According to GLLB-SC, trigonal ordered In0.5Ga0.5S0.5Se0.5 (P3m1) (under biaxial strain of +3% in the (0001) plane, other dimensions fixed) has a calculated smallest direct gap of 0.948 eV. According to HSEsol, an isolated sheet of CuF2 (copper difluoride) has a largest spin moment on one atom of 0.804 μB. According to PBE+D4, monoclinic ordered Ga0.8Al0.2As0.2P0.2Sb0.6 (Cm) (+3% strain along [001], no Poisson relaxation) (remark: doubtful: it includes the strain energy of another functional's geometry) has an energy relative to the unstrained cell of 17.53 meV/atom. At the rSCAN level, rock-salt hafnium(III) nitride (Fm-3m) (biaxial ε∥ = +1%, (001) plane) shows a density of states within about 0.2 eV of the Fermi level of 0.289 states/eV per atom and a mean Fermi velocity of 11.25 10⁵ m/s. According to DFT-PBE, cubic perovskite lead(II) titanate (initial space group: Pm-3m) has an energy of formation of -2.30 eV/atom. When PbTiO3 (macedonite, P4mm) is measured, the formation enthalpy is -1198.7 kJ/mol, or -2.4847 eV/atom (298.15 K). At the MACE-MPA-0 (machine-learned potential) level, LaScO3 (P21/m) shows a lowest optical phonon at the zone centre (negative if imaginary) of 99.28 cm⁻¹. At the PET-OMat-S (machine-learned potential) level, rock-salt yttrium(III) nitride (biaxial ε∥ = +0.8%, (001) plane) shows an energy relative to the unstrained cell of 1.950 meV/atom and a mean in-plane stress, positive in tension of 2.606 GPa. According to DFT-PBE, monoclinic C2NaO6Y (C2) (-0.8% uniaxial strain parallel to [100]) has a lattice constant a of 6.941 Å, a lattice constant b of 5.103 Å, a lattice constant c of 7.524 Å, a density of 3.098 g/cm³, a mean distance to the nearest neighbour of 1.507 Å and a shortest distance from Na to its first shell of neighbours of 2.395 Å. According to DFT-PBEsol, cubic KSnF3 (potassium trifluorostannate(II)) (Pm-3m) has a lowest optical phonon at the zone centre (negative if imaginary) of -166.2 cm⁻¹. At the MACE-MPA-0 (machine-learned potential) level, tetragonal Ba2GeMoO6 (P4/mmm) shows a volume of 13.5 Å³/atom. According to PBE+D3(BJ), trigonal ordered TiMoS1.5Se2.5 (P3m1) has a volume of 19.3 Å³/atom. At the DFT-PBEsol level, monoclinic Co3FeMnPd3 (P2/m) (biaxial ε∥ = +1.5%, (010) plane) shows a net moment of 1.54 μB/atom. At the DFT (r2SCAN) level, tetragonal Si2TaZr (P4/mmm) shows an elastic constant C13 of 45.03 GPa, an elastic constant C33 of 337.6 GPa, an elastic constant C44 of 35.87 GPa, a Poisson's ratio (Hill average) of 0.301, a longitudinal speed of sound in a polycrystal of 5.469 km/s and a transverse speed of sound in a polycrystal of 2.916 km/s. According to LDA+U, monoclinic O9Pb3SnTi2 (Cm) has a mean electron mass of 1.33 m_e. At the DFT (r2SCAN) level, moissanite-6H (carborundum) (biaxial ε∥ = +1.5%, (0001) plane) shows a mean electron mass of 0.43 m_e. As measured, unstrained SiC (6H, P63mc) has an electron mass of 0.69 m_e. At the r2SCAN+SOC level, cubic AuBr (aurous bromide) (Fm-3m) shows a density of states within about 0.2 eV of the Fermi level of 0.338 states/eV per atom and a mean Fermi velocity of 4.126 10⁵ m/s. At the DFT (r2SCAN) level, Ga3B2P3Sb2 (R3m) (at 8 GPa) (remark: doubtful: the k-mesh, or the interpolation on it, may be too coarse) shows a density of states within about 0.2 eV of the Fermi level of 0.103 states/eV per atom. At the WC level, tetragonal SiO2 (silicon(IV) oxide) (I41/amd) shows an energy relative to the C2 structure of -18.04 meV/atom. According to PW91, Li3Cd (Fm-3m) has a volume of 18.4 Å³/atom. According to DFT (r2SCAN), ScZn2CrO5 (P63/mmc) has a net moment of 0.33 μB/atom. At the GW (G₀W₀@PBE) level, tetragonal ordered Cd0.5Zn0.5S (P-4m2) (biaxial ε∥ = +0.5%, (110) plane) shows a calculated band gap of 2.16 eV. According to LAK, Ga4AlP5 (R3m) (+6.75% shear strain between [11-20] and [1-100]) has a mean electron mass of 0.39 m_e. According to rVV10, trigonal CoCl2 (cobaltous chloride) (P-3m1) (remark: without LO-TO splitting) has a top optical phonon of 249 cm-1. At the DFT-PBE level, tetragonal ordered Hf0.5Zr0.5O2 (P-4m2) shows a lattice constant a of 3.605 Å, a lattice constant c of 5.255 Å, a density of 8.113 g/cm³, a mean distance to the nearest neighbour of 2.072 Å, a shortest distance from O to its first shell of neighbours of 2.067 Å and a longest distance from O to its first shell of neighbours of 2.077 Å. According to DFT (r2SCAN), an isolated sheet of BiSbTe3 (in-plane strain: +1.5%, biaxial) (remark: doubtful) has an electron affinity of 4.62 eV. At the DFT-PBEsol level, spinel MgO4Rh2 shows a lattice constant a of 8.524 Å, a density of 6.309 g/cm³, a mean distance to the nearest neighbour of 2.016 Å, a shortest distance from O to its first shell of neighbours of 2.006 Å and a longest distance from O to its first shell of neighbours of 2.043 Å. When it is measured, a = 8.53 Å (powder). According to PBE+D3(BJ), hexagonal MoReS4 (P-6m2) has a density of states within about 0.2 eV of the Fermi level of 0.565 states/eV per atom. According to GLLB-SC, rhombohedral CsH6KO6Sn (R3) (biaxial ε∥ = +1%, (0001) plane) has a calculated band gap of 6.88 eV. According to DFT (r2SCAN), YTaO4 (P-4m2) (at 6 GPa) has a volume of 11.1 Å³/atom. When YTaO4 (P2/c) at ambient pressure is measured, the volume is 12.21 Å³/atom (diffraction). According to DFT (LDA), tetragonal Co3Fe2Ni3 (P-4m2) has an energy of formation of -0.03 eV/atom. According to PBEsol0, C (Fd-3m) has a calculated smallest direct gap of 7.672 eV. Experiment gives C (Fd-3m) a smallest direct gap of 7.3 eV (diamond, 298 K). According to DFT (r2SCAN), Au (Fm-3m) has a density of states within about 0.2 eV of the Fermi level of 0.270 states/eV per atom, a mean Fermi velocity of 14.26 10⁵ m/s, a shear modulus (Hill average) of 18.40 GPa, a Young's modulus (Hill average) of 53.09 GPa, an elastic constant C11 of 168.8 GPa and an elastic constant C12 of 147.1 GPa. As measured, it has a shear modulus of 27.6 GPa, a Young's modulus of 79 GPa (fcc), a C11 of 190 GPa and a C12 of 157 GPa (fcc, single crystal, 298 K).